First-principles data

We ran GW (G₀W₀@PBE) on PBr3 (No. 173) and found that its theoretical band-gap energy is 4.87 eV. When KSr2AsCl2 (No. 187) is calculated with hybrid DFT (HSE06), the theoretical band-gap energy is 1.20 eV. When GaAl2Sb3 (I-4m2) is calculated with HSE06@PBE, the theoretical band-gap energy is 1.31 eV. We ran hybrid DFT (HSE06) on SrSnTi2O6 (P4/mmm) and found that its theoretical band-gap energy is 2.55 eV. When WTeO6 (P4/mmm) is calculated with GW (G₀W₀@PBE), the theoretical band-gap energy is 1.94 eV. When BaPbSn2O6 (No. 38) is calculated with PBE0, the theoretical band-gap energy is 2.87 eV. We ran PBE0 on m-ZrO2 and found that its theoretical band-gap energy is 6.01 eV. Experimentally, it has a band gap of 5.5 eV. When ZnIn2Se4 (I-4) is calculated with DFT (LDA), the theoretical band-gap energy is 0.85 eV. When it is measured, the band gap is 1.82 eV (defect chalcopyrite, photoelectric).